Computed values

## half-Heusler HfNiPb
r2SCAN meta-GGA results
net spin moment: 0.0 μB per atom

## Pd$_{6}$AuZn (Fm-3m)
DFT (PBEsol) results
net spin moment: 0.0 μB per atom

## Ni$_{3}$Rh$_{2}$ (R-3m)
r2SCAN meta-GGA results
net spin moment: 0.8 μB per atom

## PbZn$_{15}$Ti$_{16}$O$_{48}$ (R3)
HSEsol results
net spin moment: 0.0 μB per atom

## Y$_{12}$Co$_{5}$Hg (Immm)
r2SCAN meta-GGA results
net spin moment: 0.0 μB per atom

## TmHfN$_{2}$ (P4/mmm)
r2SCAN meta-GGA results
remark: 4f moments left out
net spin moment: 0.0 μB per atom

## HfNiAs (Pnma)
r2SCAN meta-GGA results
net spin moment: 0.0 μB per atom

## Ba$_{4}$InSbO$_{8}$ (Cmmm)
r2SCAN meta-GGA results
net spin moment: 0.0 μB per atom

## Pr$_{7}$ScNb$_{8}$O$_{32}$ (C2)
HSE06 hybrid DFT results
remark: 4f moments left out
net spin moment: 0.0 μB per atom

## Ag$_{8}$Hg$_{16}$In$_{7}$RhSe$_{32}$ (P1)
r2SCAN+rVV10 results
net spin moment: 0.0 μB per atom

## spinel cadmium selenochromite (Fd-3m)
r2SCAN+U results
net spin moment: 0.9 μB per atom
experimental value: saturation moment per atom = 0.8543 μB (magnetometry)

## Mg$_{2}$CdZnSe$_{4}$ (I-42m)
HSE06 hybrid DFT results
net spin moment: 0.0 μB per atom